Task: estimate the PBEsol result for AgCu$_{3}$O$_{2}$ (#166) (remark: doubtful).
Answer: lattice constant c 9.118 Å

Task: estimate the GFN1-xTB (tight binding) result for a sheet of MoS$_{2}$Se$_{2}$W (+1.5% biaxial strain in its plane).
Answer: computed smallest direct gap 1.508 eV

Q: What does EAM (force field) give for alpha-zirconium (+1% uniaxial strain along [0001])?
A: The volume is 23.5 Å³ per atom.
Experiment gives unstrained Zr (P63/mmc) a volume of 23.28 Å³/atom (diffraction).

Task: estimate the PET-OMAD-S (machine-learned potential) result for GeCP2H5I3 (Amm2) (remark: doubtful: it relaxed to a cell whose proportions differ from the given one's by over 8%).
Answer: volume 21.9 Å³ per atom

Q: What does LDA give for As$_{3}$Ga$_{5}$P$_{2}$ (#119)?
A: The lattice constant a is 3.909 Å, the lattice constant c is 27.57 Å, the density is 5.008 g/cm³, the mean distance to the nearest neighbour is 2.381 Å, the shortest distance from P to its first shell of neighbours is 2.358 Å and the longest distance from P to its first shell of neighbours is 2.358 Å.

Task: estimate the MACE-MPA-0 (machine-learned potential) result for La3GdO6 (P3m1).
Answer: lowest optical phonon at the zone centre (negative if imaginary) 52.39 cm⁻¹

Q: What does PBE give for HfSi$_{8}$Ta$_{2}$Ti (#6) (-2.4% biaxial strain in the (001) plane)?
A: The volume is 14.8 Å³ per atom.

Q: What does PET-OMat-S (machine-learned potential) give for CoFeNiPt (#47) (+1% uniaxial strain along [010])?
A: The energy relative to the unstrained cell is 0.533 meV/atom and the uniaxial stress, positive in tension is 1.394 GPa.

Q: What does PBE give for CaO$_{7}$Zn$_{6}$ (#44)?
A: The hole mass (harmonic mean over directions) is 1.230 m_e.

Task: estimate the HSE06@PBE result for a sheet of BiGeS$_{4}$Sb (+2% biaxial strain in its plane) (remark: doubtful).
Answer: ionization potential 6.10 eV

Q: What does WC give for GaIn$_{3}$Se$_{2}$Te$_{2}$ (#22)?
A: The volume is 27.4 Å³ per atom.

Q: What does PET-MAD-S 1.6 (machine-learned potential) give for rock-salt ZrC (Fm-3m) (at 20 GPa)?
A: The volume is 12.1 Å³ per atom.
When ZrC (Fm-3m) at ambient pressure is measured, the volume is 12.98 Å³/atom (298 K, diffraction).